Computed values

Rb3YPu2O9 (P3m1) by HSE06 → calculated minimum direct energy gap 2.81 eV
Al₂BaSi₂O₈ (P3̄m1) by HSE06 → calculated minimum direct energy gap 6.00 eV, calculated fundamental gap including spin–orbit effects 6.00 eV
cubic In₂CdS₄ by HSE06 → calculated minimum direct energy gap 2.34 eV, calculated fundamental gap including spin–orbit effects 2.21 eV [experiment: smallest direct gap 2.62 eV (spinel, 300 K, allowed transition, optical), band gap 2.3 eV (thiospinel, powder, UV-vis/NIR diffuse reflectance)]
Co₈La₂₀C₁₂Te₇ (Fm3̄m) by r2SCAN → calculated minimum direct energy gap 0.10 eV, calculated fundamental gap including spin–orbit effects 0.08 eV
InNaRbF₅ (C2/c) by HSE06 → calculated minimum direct energy gap 7.25 eV, calculated fundamental gap including spin–orbit effects 7.19 eV
Na2CrIr2S6 (C2/m) by HSE06 → calculated minimum direct energy gap 0.32 eV
C3H10Br3NSn (P21) by HSE06 → calculated minimum direct energy gap 3.22 eV, calculated fundamental gap including spin–orbit effects 2.99 eV, calculated min. direct gap (incl. SOC) 2.99 eV
In₂TeO₆ (P321) by GW (G0W0 from r2SCAN) → calculated minimum direct energy gap 3.61 eV, quasiparticle renormalization factor Z at the VBM 0.77, quasi-particle pole strength at the conduction band bottom 0.84, calculated fundamental gap including spin–orbit effects 3.61 eV, calculated min. direct gap (incl. SOC) 3.61 eV